Formula & Space group & System & Functional & Remark & Result & measured \\
\hline
InGa3As2P2 & Pm & - & PBEsol & - & cell parameter a 5.653 angstrom; b 3.995 angstrom; c-axis lattice parameter 16.03 angstrom & - \\
tetragonal Al$_2$CuNi & P4/mmm & (110)-oriented surface, 6.1 Å thick layer & PBEsol & - & specific surface energy 1.50 J m⁻² & - \\
Cd2SSe & Pmc21 & (010) surface, 21.9 Å film & HSE06@PBE & - & calculated smallest direct gap 1.794 eV & - \\
B3 beryllium telluride & - & point defect Se$_{Te}$, 1/16 substitution & PBE0@PBE & - & calculated widest band gap in the vicinity of the Fermi level 3.318 eV; calculated gap between the highest occupied and lowest unoccupied levels 3.318 eV & undoped BeTe (zincblende, F-43m): band gap = 2.7 eV \\
trigonal NbTaN & P3m1 & (11$\bar{2}$0)-oriented surface, 4.6 Å thick layer & rev-vdW-DF2 & - & density of states within about 0.2 eV of the Fermi energy 0.775 states/eV per atom & - \\
trigonal AlGa$_5$N$_6$ & P31m & (10$\bar{1}$0)-oriented surface, 9.6 Å thick layer & PBE & - & ⟨d$_{NN}$⟩ 1.901 angstrom; separation of the film's two opposite outermost atomic planes 8.086 angstrom; smallest interatomic separation 1.848 angstrom & - \\
hexagonal AgCo & P$\bar{6}$m2 & - & PBEsol & - & net magnetization 0.85 Bohr magnetons per atom & - \\
monoclinic BiTl$_2$SbSe$_4$ & C2/m & (010)-oriented surface, 8.4 Å thick layer & PET-OMat-S (machine-learned potential) & - & specific surface energy 0.19 J m⁻² & - \\
Hf3Mo2WN6 & P-62m & - & r2SCAN & - & heat of formation -1.00 eV atom⁻¹ & - \\
tetragonal Nb$_3$B$_2$ & P4/mbm & (100)-oriented surface, 9.2 Å thick layer & PBEsol & - & specific surface energy 3.47 J m⁻² & - \\
monoclinic Ni$_4$SiGe$_3$ & P2$_1$/m & - & PBEsol & doubtful: the k-mesh, or the interpolation on it, may be too coarse & cell parameter a 5.219 angstrom; b 3.445 angstrom & - \\
demicheleite-(Cl) (bismuth sulfide chloride) & - & neutral point defect H$_{i}$, supercell size: 24 atoms, reference: pure elements & PBE+D3(BJ) & - & formation enthalpy 1.06 eV & - \\
pyrite-type platinum diphosphide & Pa$\bar{3}$ & (001)-oriented surface, 5.7 Å thick layer & PBEsol & - & VBM depth below vacuum 5.43 eV & - \\
NbZrHfTe$_6$ & - & point defect Br$_{Te}$ (next to 1 Hf and 2 Zr) in a sheet, 1/18 substitution & PBE & doubtful & workfunction 4.57 eV & - \\
rhombohedral GeSi$_7$ & R3 & point defect Al$_{Ge}$, 1/4 substitution & PBEsol & - & cell parameter a 9.436 angstrom; c-axis lattice parameter 5.725 angstrom; average distance from the impurity site to the 4 nearest atoms 2.467 angstrom; atomic volume change ΔΩ/Ω$_0$ 0.154 % & - \\
beta-diantimony tetroxide & - & (001)-oriented surface, 6.5 Å thick layer & PBEsol & - & workfunction 5.19 eV & - \\
CoMn & Pm-3m & - & PBE & - & density of states within about 0.2 eV of the Fermi energy 0.861 states/eV per atom; mean Fermi velocity ⟨v$_F$⟩ 3.038 10⁵ m/s; spin polarization ratio near the Fermi energy 81.07 %; largest local magnetic moment (spin contribution) 2.669 μ_B & - \\
orthorhombic GeS & Pnma & sheet, 3 layers & rev-vdW-DF2 & - & ⟨d$_{NN}$⟩ 2.443 angstrom; thickness excluding van der Waals radii 13.19 angstrom; mean spacing of neighbouring layers 5.285 angstrom & - \\
trigonal InScSe$_3$ & P3m1 & - & PBE+D3(BJ) & without LO-TO splitting & highest phonon wavenumber at q = 0 (without LO–TO splitting) 270 cm⁻¹ & - \\
rhombohedral MoSTe & R3m & ultrathin sheet, 2 layers thick & HSEsol & - & calculated smallest direct gap 0.884 eV & - \\
orthorhombic AlGa$_3$As$_4$ & Amm2 & - & HSE06 & - & calculated widest band gap in the vicinity of the Fermi level 1.517 eV; calculated gap between the highest occupied and lowest unoccupied levels 1.517 eV & Ga0.75Al0.25As (alloy, F-43m): band gap = 1.81 eV (film, 300 K, direct, reflectivity) \\
tetragonal ZrHfSi$_2$O$_8$ & I$\bar{4}$ & - & HSE03 & - & calculated widest band gap in the vicinity of the Fermi level 5.776 eV; calculated gap between the highest occupied and lowest unoccupied levels 5.776 eV & - \\
trigonal Cu$_3$AgTa$_2$ & P3m1 & neutral point defect Ag$_{Ta}$ (next to 6 Cu and 6 Ta), simulation box of 24 atoms & r2SCAN & - & average outward relaxation of the first-neighbor shell around the defect -0.002 angstrom; maximum displacement of a host atom from its unrelaxed position 0.078 angstrom & - \\
rhombohedral In$_2$SeS & R3m & - & BLYP+D3 & - & lowest Γ-point phonon frequency excluding acoustic modes (imaginary reported as negative) 46.75 cm⁻¹ & - \\